Ca3SO6 in R-3
functional: HSE06
calculated minimum direct band gap: 6.03 eV

BaCu3O4 in Cmmm
functional: r²SCAN
calculated minimum direct band gap: 1.05 eV

Zn2SiTe4 in I-4
functional: HSE06
calculated minimum direct band gap: 1.78 eV
calculated E_gap with SO coupling: 1.34 eV

ZnInAsTe in R3m
functional: HSE06
calculated minimum direct band gap: 0.94 eV
calculated E_gap with SO coupling: 0.74 eV

ScSbS3 in R-3m
functional: HSE06
calculated minimum direct band gap: 1.68 eV

SrGa2Se4 in Cccm
functional: HSE06
calculated minimum direct band gap: 2.88 eV

zinc-blende CdTe
functional: r²SCANh
calculated minimum direct band gap: 1.65 eV
crystal density: 5.66 g/cm³
signed distance to the hull of all other phases (positive above): -357 meV atom⁻¹
expt.: band gap 1.44 eV (cubic, direct), density 5.85 g/cm³ (300 K)

GeSbSe3 in P-31m
functional: HSE06+D3
calculated minimum direct band gap: 0.38 eV
calculated E_gap with SO coupling: 0.30 eV
crystal density: 5.65 g/cm³
signed distance to the hull of all other phases (positive above): 26 meV atom⁻¹

Mg3MoN4 in Pmn21
functional: HSE06
calculated minimum direct band gap: 4.34 eV
calculated E_gap with SO coupling: 4.25 eV

CsNdZnTe3 in Cmcm
functional: HSE06
remark: 4f levels left out
calculated minimum direct band gap: 2.12 eV
calculated E_gap with SO coupling: 1.89 eV

Tl4GeS4 in Cc
functional: HSE06
calculated minimum direct band gap: 2.66 eV

Bi3SbO7 in P-1
functional: HSE06
calculated minimum direct band gap: 3.73 eV
crystal density: 8.61 g/cm³
signed distance to the hull of all other phases (positive above): -12 meV atom⁻¹
expt.: band gap 2.71 eV (powder, UV-vis diffuse reflectance)

perovskite GdNiO3 in Pnma
functional: r²SCAN
calculated minimum direct band gap: 0.41 eV

mullite-type YMn2O5
functional: HSE06
calculated minimum direct band gap: 3.07 eV
calculated E_gap with SO coupling: 3.02 eV
expt.: optical gap 1.21 eV

BaMg2Ga2N4 in Cm
functional: HSE06
calculated minimum direct band gap: 3.15 eV
calculated E_gap with SO coupling: 3.13 eV

ZrTi7V16O56 in R-3
functional: HSE06
calculated minimum direct band gap: 3.55 eV
calculated E_gap with SO coupling: 3.55 eV

NaGdS2 in R-3m
functional: HSE06
calculated minimum direct band gap: 3.20 eV
expt.: NaGdS2 (R-3m): band gap 3.76 eV (doped, band edge in photoluminescence excitation)

Ag16Cd8RhSi7O32 in P1
functional: HSE06
calculated minimum direct band gap: 1.36 eV

Sr3Al2As4 in C2/c
functional: HSE06
calculated minimum direct band gap: 1.78 eV
calculated E_gap with SO coupling: 1.74 eV

K3TaSe4 in I-43m
functional: HSE06
calculated minimum direct band gap: 2.81 eV

Ba3Fe3TaSi2O14 in P321
functional: HSE06
calculated minimum direct band gap: 4.34 eV
crystal density: 5.17 g/cm³
signed distance to the hull of all other phases (positive above): -10 meV atom⁻¹

GdMnO3 in Pnma
functional: HSE06
calculated minimum direct band gap: 1.80 eV

CoMn2O4 in I41/amd
functional: HSE06
calculated minimum direct band gap: 2.36 eV

Sr2YSbO6 in P21/c
functional: HSE06
calculated minimum direct band gap: 5.92 eV
calculated E_gap with SO coupling: 5.86 eV
crystal density: 5.73 g/cm³
signed distance to the hull of all other phases (positive above): -63 meV atom⁻¹